Calculated properties

1. hexagonal WO3 (P6/mmm), -1% biaxial strain in the (11-20) plane: HSE06 theoretical band gap 1.74 eV [observed: WO3 (hexagonal, P6/mmm): band gap = 2.74 eV (nanostructure, UV-vis diffuse reflectance)]
2. rhombohedral ordered Ta₀.₂₅Nb₀.₇₅Fe₂ (No. 160), treated as non-magnetic: HSE06 theoretical band gap 0.00 eV
3. trigonal ordered Ga₀.₇₅Al₀.₂₅Se₀.₆₂₅S₀.₃₇₅ (No. 156): CAM-B3LYP theoretical band gap 4.59 eV
4. tetragonal Fe1 Mn1 Ni2 (No. 123): HSE12 theoretical band gap 0.00 eV
5. Sc2PdCu2 (I4/mmm): r2SCAN+SOC theoretical band gap 0.00 eV
6. monoclinic NbTe2 (C2/m), -0.5% biaxial strain in the (100) plane: PBEsol theoretical band gap 0.00 eV [observed: unstrained NbTe2 (C2/m): band gap = 0 eV (a metal, no gap)]
7. CuInHf2O6 (R3): sX-LDA theoretical band gap 3.63 eV
8. orthorhombic Pt3 Rb2 S4 (No. 69), (001)-plane biaxial strain: -3%: HSE06@PBE theoretical band gap 2.31 eV
9. cubic Au2 O4 Zn1 (No. 227): HSE12s (remark: doubtful: a missing or small moment may come from starting with too little spin, or none) theoretical band gap 0.00 eV
10. cubic Cr6 P1 Sn1 (No. 200): MS1 theoretical band gap 0.00 eV
11. monoclinic C₂H₆Cd (No. 14): r2SCAN+D3(BJ)-ATM theoretical band gap 4.14 eV
12. triclinic C₄H₅F₃O₃ (No. 2), pressure: 4.5 GPa: r2SCAN+D3(BJ) theoretical band gap 5.31 eV
13. CdHf2Mo (P4/mmm): PBEsol theoretical band gap 0.00 eV
14. monoclinic Li7 Mn5 O12 (No. 10), (100)-plane biaxial strain: -1%: HSE06 theoretical band gap 0.00 eV
15. Ga2AlPAs2 (Imm2), -3% biaxial strain in the (010) plane: GW (G0W0 from PBEsol) theoretical band gap 1.33 eV
16. tetragonal Be1 Hg1 Se4 Si1 (No. 82), same cell size and shape as BeHgGeSe₄: PBEsol theoretical band gap 1.21 eV
17. bcc Co: r2SCAN theoretical band gap 0.00 eV [observed: Co (phase not stated): band gap = 0 eV (a metal, no gap)]
18. cubic Ba2 Hf1 Nb1 O6 (No. 225), (111)-plane biaxial strain: +3%, cell clamped out of plane: HSE06 theoretical band gap 0.00 eV
19. tetragonal Hg1 Pd2 Sc3 (No. 123): HSE06 theoretical band gap 0.00 eV
20. C2H4Sb4 (Cc): HSE06+D3(BJ) theoretical band gap 1.29 eV
21. BaPdF5 (Immm), +1% biaxial strain in the (001) plane: r2SCAN theoretical band gap 0.00 eV
22. AgCuCoSn (Pmmm), +4.5% shear strain between [010] and [100]: r2SCAN theoretical band gap 0.00 eV
23. hexagonal Al5 Co2 (No. 194), (112̄0)-plane biaxial strain: +0.8%: r2SCAN theoretical band gap 0.00 eV
24. rhombohedral Bi2 Cd1 K2 Rb2 (No. 166), (101̄0)-plane biaxial strain: +1%: HSE06 theoretical band gap 0.78 eV
25. cubic C1 Te2 (No. 205): HISS theoretical band gap 1.87 eV
26. monoclinic ordered Hf₀.₅Ti₀.₅S₁.₅Se₀.₅ (No. 8), shear strain of +3.6% between the [001] and [010] directions: rev-vdW-DF2 (remark: doubtful: the gap is so narrow that the bands may be crossed or inverted) theoretical band gap 0.09 eV
27. triclinic ordered Hf₀.₁₂₅Ti₀.₈₇₅O₂ (No. 1), uniaxial strain ∥ [001]: +2%, transverse dimensions constant: HSE06 theoretical band gap 3.94 eV
28. ReVS2Se2 (P-6m2): vdW-DF-cx theoretical band gap 0.00 eV
29. 87R-SiC (No. 160): r2SCANh theoretical band gap 2.96 eV [observed: SiC (phase not stated): band gap = 3.0 eV (indirect, at low temperature)]
30. orthorhombic Bi2 Pb2 S7 (No. 74): HSE06 theoretical band gap 0.00 eV
31. tetragonal F1 I1 Na1 (No. 139): HSE06 theoretical band gap 1.21 eV
32. rhombohedral As1 I6 K1 Li2 (No. 148): PBE0 theoretical band gap 4.11 eV